- indium monoselenide (010) surface (Pnnm), t_film = 5.6 Å: PW91 E_vac − EF 4.81 eV; vs expt.: InSe (R3m): work function 4.5 eV ((001) face, XPS secondary-electron cutoff)
- platinum digermanide (001) surface (Pnnm), t_film = 11.7 Å: DFT-PBEsol E_vac − EF 4.63 eV
- cobalt, (111) surface slab, ~10 Å thick, outermost Co replaced by Fe: vdW-DF E_vac − EF 4.86 eV
- B2 CoAl (Pm-3m), (110) surface, 12.0 Å film: DFT-PBE E_vac − EF 4.87 eV
- Pt2Mo-type VNi2 (Immm), (010) surface, 3.6 Å film: DFT-PBEsol E_vac − EF 4.24 eV
- PtNiSi2, (010) surface slab, about 12 Å thick, orientation given in the ordered crystal's axes, with iridium in place of the outermost platinum: DFT-PBE E_vac − EF 4.77 eV
- alpha-sodium cobalt oxide (11-20) surface, t_film = 5.8 Å: DFT-PBEsol E_vac − EF 3.36 eV
- MgI2, neutral Mg vacancy in a sheet, 36-atom cell: DFT (LDA) E_vac − EF 6.32 eV
- TaMoAs2I2 (Cm), two-dimensional crystal, thickness of 2 layers: PBE+D3(BJ) (remark: doubtful) E_vac − EF 3.26 eV
- HfWNi4, (100) surface slab, ~8 Å thick ({001} of the parent tetragonal lattice), outermost Ni replaced by Pt: DFT (LDA) E_vac − EF 5.00 eV
- WGeSi, (010) surface slab, ~8 Å thick ({001} of the parent tetragonal lattice), outermost Ge replaced by Pd: DFT (LDA) E_vac − EF 4.59 eV
- tantalum carbide, (110) surface slab, thickness ≈ 9 Å: DFT-r2SCAN E_vac − EF 3.92 eV
- SrZrGaSb (010) surface (Amm2), t_film = 4.2 Å: DFT-PBE E_vac − EF 3.84 eV
- VNbS4 (010) surface (Cmmm), t_film = 16.6 Å: RPBE E_vac − EF 5.30 eV
- nickel diantimonide (010) surface (Pnnm), t_film = 12.5 Å: DFT-r2SCAN E_vac − EF 4.65 eV
- rutile iridium oxide (001) surface, t_film = 4.7 Å: DFT (LDA) E_vac − EF 4.82 eV
- RuNiSi (10-10) surface (P-62m), t_film = 11.5 Å: DFT-PBEsol E_vac − EF 5.04 eV
- Rh2Al9 (001) surface (P2_1/c), t_film = 8.6 Å: DFT-PBEsol E_vac − EF 4.44 eV
- AlB2-type hafnium diboride (11-20) surface, t_film = 9.4 Å: vdW-DF E_vac − EF 4.16 eV; vs expt.: HfB2 (P6/mmm): work function 3.6 eV (298 K)
- GeBiSbSe4 (R3m), two-dimensional crystal, thickness of 2 layers: rev-vdW-DF2 (remark: doubtful) E_vac − EF 5.87 eV
- RuNiAl2 (110) surface (P4/mmm), t_film = 4.2 Å: DFT-PBE E_vac − EF 4.75 eV
- TiPtSi2 (100) surface (Pmn2_1), t_film = 6.0 Å: DFT-PBEsol E_vac − EF 4.61 eV
- LiCrRu2 (110) surface (Fm-3m), t_film = 6.2 Å: DFT-r2SCAN (remark: doubtful) E_vac − EF 3.98 eV
- NbIrSi (010) surface (Pnma), t_film = 7.6 Å: PW91 E_vac − EF 4.73 eV
- BaSi (Cmcm), (001) surface, 4.1 Å film: DFT-PBEsol E_vac − EF 2.27 eV
- rhodium metal, (0001) surface slab, thickness ≈ 11 Å: DFT-PBE E_vac − EF 5.22 eV
- CsCl-type iron rhodium (110) surface, t_film = 10.5 Å: DFT-r2SCAN E_vac − EF 4.83 eV
- RbKRe4As4 (C2/m), (010) surface, 4.0 Å film: DFT-PBEsol E_vac − EF 4.14 eV
- B2 HfCo (Pm-3m), (110) surface, 11.0 Å film: DFT-PBEsol (remark: not the ground state) E_vac − EF 4.04 eV
- rocksalt aluminum arsenide (110) surface (Fm-3m), t_film = 13.0 Å: DFT-PBEsol E_vac − EF 4.76 eV
- ZrMoN2 (11-20) surface (P-6m2), t_film = 6.0 Å: DFT-PBEsol E_vac − EF 3.69 eV
- SnBiSbSe4, Ge(Bi) center in a sheet, on 1 of 4 sublattice sites: DFT-PBEsol (remark: doubtful) E_vac − EF 5.38 eV